crystal; symmetry; case; method; remark; result; observed
FrPaO₃(100) surface; Pm3̄m; -; r2SCAN+rVV10; -; ionization potential (IP) 4.2 eV; -
TiP; R3̄m; no spin; DFT (r2SCAN); -; "ρ 4.20 g cm⁻³; cohesion energy 5.32 eV/atom; total DOS at the Fermi energy 0.717 per eV per atom"; TiP (hexagonal, P63/mmc): density = 4.27 g/cm³ (theoretical density)
YIn₃N₄; I4̄2m; -; HSE06+D3; -; formation enthalpy -0.4 eV/atom; -
bcc V; -; -; DFT (r2SCAN); -; "ρ 6.38 g cm⁻³; formation energy ΔE_cp relative to the most competing phases -1 meV per atom; cohesion energy 4.65 eV/atom; total DOS at the Fermi energy 1.67 per eV per atom"; density = 6.1 g/cm³ (bcc), cohesive energy = 5.33 eV per atom (sublimation energy)
La₇SnTa₇MoO₃₂; P1; -; r2SCANh; -; calculated energy gap 1.9 eV; -
W₂Mo₂C₃(011) surface; Pmn2₁; -; DFT (r2SCAN); -; surface formation energy 3.2 J m⁻²; -
BaY₂ZnO₅; Pnma; -; r2SCAN+rVV10; -; total magnetic moment per atom 0.0 μB/atom; -
NiZnP; P4/nmm; -; DFT (r2SCAN); -; total magnetic moment per atom 0.0 μB/atom; -
RhTe; P-3m1; (0001) surface; RPBE; -; RPBE-calculated adsorption energy E_ads for CO -0.06 eV; -
ordered Mg₀.₇Zn₀.₃O; Cmmm; -; hybrid DFT (HSE06); -; formation enthalpy -2.4 eV/atom; -
Zr₃Ni₁₂In; P4̄m2; -; DFT (r2SCAN); -; "elastic shear modulus 86 GPa; tensile modulus 223 GPa"; -
Rb₂Ca₇; P3̄m1; -; hybrid DFT (HSE06); -; calculated energy gap 0.0 eV; -
NaCa₅Nb₆O₁₉; P2₁; -; DFT (r2SCAN); -; formation enthalpy -3.1 eV/atom; -
Na₄Ga₃Ge₃O₁₂(OH); R3c; gap: HSE06, wavelength: 589, thickness: 500; r2SCAN with independent particles and HSE06's gap, where absorption reaches 1 per μm; -; absorption onset (α = 1 μm⁻¹) 5.13 eV; -
Ba₂Ge₃SiO₁₀; Pc; -; hybrid DFT (HSE06); -; minimum vertical separation between the two lowest conduction bands near the CBM (HSE06, up to 5 eV) 0.86 eV; -
Dy7O9F3; R3; -; DFT (r2SCAN); -; "ρ 8.27 g cm⁻³; formation energy ΔE_cp relative to the most competing phases 42 meV per atom"; -
MgGa₂SiAs₄; I4̄2m; germanium replacing arsenic; the study of a defect (r2SCAN, against HSE06's band edges, with one trapped carrier's self-interaction removed); -; defect formation energy E_f (E_F at midgap, most favorable chemical potentials) 1.12 eV; -
ZnSnSbP; Cc; (11-1) surface; r2SCAN+rVV10; may be polar; surface formation energy 0.8 J m⁻²; -
Na₂Sc₄S₅; P3̄m1; -; r2SCAN+rVV10; -; cell volume per atom 20 Å3/atom; -
orthorhombic Sr₂Ge(011) surface; -; -; DFT (r2SCAN); -; surface formation energy 0.6 J m⁻²; -
Ce₃Co₁₁B₄; P6/mmm; -; DFT (r2SCAN); -; cell volume per atom 12 Å3/atom; volume = 12.15 Å³/atom (diffraction)
InGa₅(OH)₆F₁₂(112̄0) surface; P3̄; -; DFT (r2SCAN); -; surface formation energy 0.7 J m⁻²; -
GdCuGe₂₄Si₃₂P₅H; P1; -; DFT (r2SCAN); -; cell volume per atom 21 Å3/atom; -
Zr₂MoAl₃; Cmcm; -; DFT (r2SCAN); -; "elastic shear modulus 85 GPa; tensile modulus 212 GPa"; -
ReSi; P2₁3; -; DFT (r2SCAN); -; formation enthalpy -0.3 eV/atom; formation enthalpy = -10.2 kcal/mol (cubic)
TaMoO4; P-1; -; hybrid DFT (HSE06); -; cell volume per atom 12 Å3/atom; -
BiCu₂SbS₄; Pmn2₁; -; the RPA on parting layers (on PBEsol's orbitals, with r2SCAN+rVV10's spacing and relaxation); -; exfoliation energy per unit area at the RPA level 57.6 meV Å⁻²; -
Sc₂Hf₃ZrC₃N₃; Pmma; -; DFT (r2SCAN); -; "elastic shear modulus 190 GPa; tensile modulus 450 GPa"; -
CoNi₇Si₈; P1̄; -; DFT (r2SCAN); 27% if the elements aren't told apart; Wulff area fraction of the main facet family 14 %; -
spinel CoCr₂O₄(100) surface; -; -; DFT (r2SCAN); may be polar; surface formation energy 1.8 J m⁻²; -
Ba3Ir2O9; P-3m1; -; r2SCAN, with HSE06's ε∞; -; highest zone-centre vibrational frequency including the LO shift 765 cm^-1; -
BaY₂F₈(130) surface; C2/m; -; DFT (r2SCAN); -; surface formation energy 0.6 J m⁻²; -